Calculated properties

crystal & symmetry & case & experiment & method & result \\
\hline
cubic ThO$_2$ & - & - & bulk modulus 193 GPa (fluorite, single crystal, from stiffness constants) & DFT (LDA) & bulk modulus B$_0$ 215 GPa \\
CsCl-type ScIr & - & - & formation enthalpy -179.4 kJ/mol, or -0.9297 eV/atom (powder, direct synthesis calorimetry) & r2SCAN+rVV10 & formation energy per atom -1.1 eV atom⁻¹ \\
hcp Ru & No. 194 & - & shear modulus 172 GPa, Young's modulus 432 GPa (hcp), Poisson's ratio 0.25 (hcp, 298 K, annealed), C11 563 GPa, C12 187.8 GPa (hcp, single crystal, 298 K, adiabatic), C13 168.2 GPa (hcp, single crystal, 298 K, adiabatic) & HSEsol & G (polycrystalline average) 246 GPa; E (polycrystalline average) 611 GPa; ν (polycrystalline) 0.240; C$_{11}$ 710 GPa; C$_{12}$ 226 GPa; C$_{13}$ 212 GPa \\
LiLuF4 & I41/a & - & - & vdW-DF3-opt2 & C$_{33}$ 173 GPa; C$_{44}$ 40.6 GPa; C$_{66}$ 22.8 GPa \\
B1 SrO & - & r2SCAN-optimized structure & smallest direct gap 5.79 eV (at X, at an unstated temperature, by optical measurements, on a single crystal) & HISS & computed direct band gap 5.65 eV \\
SrGe2 & P-3m1 & - & a = 4.104, c = 5.165 Å (experimental value quoted from Evers et al.) & AM05 & unit-cell edge length a 4.112 Å; c 5.085 Å \\
Sr$_2$ZnSn$_2$OS$_6$ & No. 113 & r2SCAN-optimized structure & band gap 3.52 eV & r2SCAN0 & computed band-gap energy 4.1 eV \\
CoNb2O6 & Pbcn & - & - & hybrid DFT (HSE06) & computed direct band gap 3.82 eV \\
NaCl-type CaSe & - & - & formation enthalpy -88 kcal/mol (298 K) & hybrid DFT (HSE06) & formation energy per atom -2.2 eV atom⁻¹ \\
B2 ZrCo & No. 221 & - & a = 3.194 Å (diffraction) & HSEsol & unit-cell edge length a 3.206 Å \\
perovskite EuTiO$_3$ & No. 221 & - & C44 116.3 GPa (cubic perovskite, single crystal, 288 K, resonant ultrasound spectroscopy) & AM05 & C$_{33}$ 358 GPa; C$_{44}$ 94.1 GPa; C$_{66}$ 94.1 GPa \\
potassium tungsten oxide (K$_2$WO$_4$) & No. 12 & - & a = 12.39, b = 6.105, c = 7.56 Å (crystal structure determination, on the paper's own axes) & PBE+D3 & unit-cell edge length a 12.392 Å; b 6.119 Å; c 7.554 Å; β 115.75 ° \\